Computed values

| crystal | space group | system | functional | remark | result | experiment |
|---|---|---|---|---|---|---|
| orthorhombic GeZr2SiO8 | Cmm2 | same cell size and shape as HfZr2SiO8 | HSEsol | - | calculated smallest direct gap 3.641 eV | - |
| tetragonal HfZrTi2O8 | P422 | under uniaxial strain of -3% in the [110] direction | PBEsol | - | energy relative to the unstrained cell 5.711 meV/atom; uniaxial stress, positive in tension -5.725 GPa | - |
| orthorhombic indium niobate (InNbO4) | Cmmm | +2% isotropic strain within the (001) plane | LDA | - | volume 12.5 Å³ per atom | unstrained InNbO4 (P2/c): volume 11.96 Å³/atom (diffraction) |
| tetragonal Tl2201 (Tl2Ba2CuO6) | I4/mmm | under uniaxial strain of +1.5% in the [110] direction | PET-MAD-S 1.6 (machine-learned potential) | - | volume 16.1 Å³ per atom | unstrained Tl2Ba2CuO6 (Cmce): volume 15.87 Å³/atom (diffraction) |
| orthorhombic Y3Sc4GaN8 | Pmmm | - | PET-MAD-S 1.6 (machine-learned potential) | - | volume 12.5 Å³ per atom | - |
| rhombohedral InFeO3 | R3c | spin polarization neglected | LDA | - | energy relative to the ferromagnetic start 136.1 meV per Fe atom | - |
| trigonal ZrTiS2Se2 | P-3m1 | - | vdW-DF-cx | - | density of states within about 0.2 eV of the Fermi level 0.172 states/eV per atom | - |
| spinel CdCr2S4 | Fd-3m | +0.75% biaxial strain in the (001) plane | PBE | - | lowest optical phonon at the zone centre (negative if imaginary) 90.28 cm⁻¹ | - |
| orthorhombic lutetium tantalate (LuTaO4) | Pmn2_1 | - | PBEsol | without LO-TO splitting | top optical phonon 962 cm⁻¹ | - |
| orthorhombic Ag3Cu2NiPb2 | Amm2 | - | PBEsol | - | density of states within about 0.2 eV of the Fermi level 0.386 states/eV per atom | - |
| C11b NbSi2 | I4/mmm | - | RPBE | - | density of states within about 0.2 eV of the Fermi level 0.312 states/eV per atom; mean Fermi velocity 6.763 10⁵ m/s | - |
| monoclinic Mg3Zn3S4Se2 | Cm | - | PBE0@PBE | - | calculated band gap 3.18 eV | - |
| hexagonal Au2AgSb | P-6m2 | - | PBEsol | - | density of states within about 0.2 eV of the Fermi level 0.440 states/eV per atom | - |
| rhombohedral Li2TaNbO6 | R-3 | +0.8% isotropic strain within the (0001) plane | PBE | - | mean electron mass 0.61 electron masses | - |
| hexagonal tungsten disulphide (WS2) | P6_3/mmc | -0.8% isotropic strain within the (0001) plane | PBE+D3(BJ) | - | lowest optical phonon at the zone centre (negative if imaginary) 30.63 cm⁻¹; mean electronic relative permittivity 11.55 | unstrained WS2 (3R, R3m): electronic permittivity 6.8 (along c, from reflectance at 0.83 um, at liquid-nitrogen temperature) |
| Ca2CrO3F | P4/nmm | - | PBE+U | - | energy of formation -3.11 eV per atom | - |
| monoclinic ordered Ge0.4Si0.6O2 | C2 | - | PBE | - | lattice constant a 10.57 Å; lattice constant b 10.27 Å; lattice constant c 7.926 Å; density 1.967 g/cm³; mean distance to the nearest neighbour 1.657 Å; β of the conventional cell 130.1 ° | - |
| B2 CoFe | - | under 12 GPa pressure | MEAM (force field) | - | volume 11.1 Å³ per atom | CoFe (Pm-3m) at ambient pressure: volume 11.66 Å³/atom (diffraction) |
| spinel germanium(IV) nitride | - | - | PBE | - | mean electron mass 0.40 electron masses | - |
| hcp Ta | P63/mmc | - | PBE | - | volume 18.6 Å³ per atom | Ta (P-421m): volume 18.41 Å³/atom (diffraction) |
| 3R-LaCuO2 | - | - | SCAN | - | calculated band gap 2.79 eV | - |
| NbMoN2 | P-3m1 | P-3m1 order with 62% unlike pairs | PET-OMAD-S (machine-learned potential) | - | volume 10.2 Å³ per atom | - |
| Al2AsSb | P3m1 | -2% biaxial strain in the (0001) plane | PBEsol | - | energy relative to the unstrained cell 9.069 meV/atom; mean in-plane stress, positive in tension -2.835 GPa | - |
| orthorhombic CoNiSi2 | Pmm2 | +4.5% shear deformation between [001] and [010] | PBEsol | - | density of states within about 0.2 eV of the Fermi level 0.416 states/eV per atom; mean Fermi velocity 3.597 10⁵ m/s; spin polarisation near the Fermi level -24.39 %; largest spin moment on one atom 0.277 μB | - |